Computed values

| compound | space group | case | theory | result | experiment |
|---|---|---|---|---|---|
| potassium neodymium telluride (KNdTe2) | Fd-3m, no. 227 | - | DFT-PBE | D_calc 4.82 g/cm^3; E_compound − E_competing phases 17 meV atom⁻¹ | - |
| sodium bismuth oxide (Na3BiO3) | P-1, no. 2 | - | DFT-PBE | calculated E_g (direct) 2.26 eV | - |
| rubidium sodium thallium fluoride (Rb2NaTlF6) | Fm-3m, no. 225 | - | DD-r²SCANH with spin-orbit coupling | E_g^dir − E_g (DD-r2SCANH) 0.00 eV | - |
| Cs2Mg5Pb3 intermetallic | I4/mmm, no. 139 | - | DFT (r2SCAN) | calculated E_g 0.00 eV | - |
| defect chalcopyrite CdGa2S4 | I-4 | - | DFT-PBE | E_form -0.70 eV per atom | - |
| TlTeBrF6 | R3m, no. 160 | start: HSE06 | GW (G0W0@HSE06) | calculated E_g 4.84 eV | - |
| tetragonal TiIr | - | - | DFT-PBE | E_form -0.85 eV per atom | - |
| Cs2TeBr6 | P-3m1 | - | DD-RSH-CAM with spin-orbit coupling | calculated E_g 3.31 eV | Cs2TeBr6 (Fm-3m): optical gap 2.68 eV (powder, UV-visible absorption) |
| sodium zirconium sulfide (Na2ZrS3) | P2_1/m, no. 11 | - | rev-vdW-DF2 | net spin moment 0.00 Bohr magnetons per atom | - |
| Ni2FeO2(BO3) | Pbam | - | r²SCAN+U | net spin moment 0.33 Bohr magnetons per atom | - |
| BiSbTe3 | R3m, no. 160 | - | r²SCAN+rVV10 | D_calc 6.98 g/cm^3; E_compound − E_competing phases 0 meV atom⁻¹; cohesion energy 2.77 eV per atom | - |
| barium copper antimonide (BaCu2Sb2) | P4/nmm, no. 129 | - | hybrid DFT (HSE06) | calculated E_g 0.00 eV | - |
| AcHCl2 | P63/mmc | - | the Bethe-Salpeter equation (on r²SCAN's bands) | E_b^BSE (lowest singlet exciton) 1.237 eV; splitting between the lowest singlet and the lowest bright exciton 37 meV; total oscillator strength per unit volume of the lowest-energy bright exciton 7.67 per nm³; lowest bright exciton oscillator strength for optimally polarised light 11.5 per nm³; exciton singlet–triplet splitting 392.7 meV | - |
| CuI (copper monoiodide) | Pmm2, no. 25 | - | hybrid DFT (HSE06) | calculated E_g (direct) 1.81 eV | CuI (F-43m): band gap 2.95 eV |
| Ge2Si7Cl | R-3m, no. 166 | - | r²SCAN+rVV10 | D_calc 2.92 g/cm^3; E_compound − E_competing phases 23 meV atom⁻¹; cohesion energy 4.48 eV per atom | - |
| scandium iridium aluminum boride (Sc2Ir5AlB2) | P4/mbm, no. 127 | - | DFT (r2SCAN) | E_form -1.00 eV per atom | - |